Computed values

compound  space group  case  functional  remark  electron affinity (EA) [eV]  experiment
B2NP (11-20)  R3m  5.8 Å film  LDA  -  4.47  -
alpha-MoTe2  -  free-standing 2D crystal, 2 layers  HSE06@PBE  -  3.48  MoTe2 (P63/mmc): electron affinity = 4.14 eV (film, 5.6 nm, UPS valence edge combined with the Tauc gap)
SrCO3 (110)  Pnma  11.2 Å film  revPBE  -  1.97  -
YSc2N3  -  (110)-oriented film, about 9 Å thick ({100} on the underlying cubic axes), with Ga for the outermost Y  r²SCAN+D3(BJ)-ATM  -  3.62  -
BiSbSeTe2  P2/m  free-standing 2D crystal, 1 layer  optB88-vdW  -  4.54  -
InBNP (11-20)  P3m1  5.1 Å film  HSE03  -  4.38  -
ordered GaSe0.5S0.5  C2/m  free-standing 2D crystal, 1 layer  rev-vdW-DF2  -  4.13  -
GeTiO3  R-3  free-standing 2D crystal, 1 layer  LDA  -  4.13  -
beta-Si3N4  P63/m  (0001) surface, 4.4 Å film  PBE  -  4.62  Si3N4 (amorphous): electron affinity = 2.1 eV
wurtzite MgTe (11-20)  -  11.5 Å film  HSE06  -  2.95  -
orthorhombic BaCl2 (001)  -  9.4 Å film  r2SCAN  -  1.19  -
gudmundite (FeSbS)  -  (010) slab, 5.8 Å film  PBE  doubtful  4.66  -
ordered MgS0.2Se0.6Te0.2 (100)  Imm2  6.4 Å film  PBE  -  3.35  -
ordered In0.4Ga0.2Al0.4P (11-20)  R3m  6.0 Å film  PBEsol  -  4.95  -
chalcopyrite CuGaS2 (110)  I-42d  5.6 Å film  PBE  -  4.45  -
chalcopyrite CuAlSe2 (110)  -  5.9 Å film  PBEsol  -  4.87  -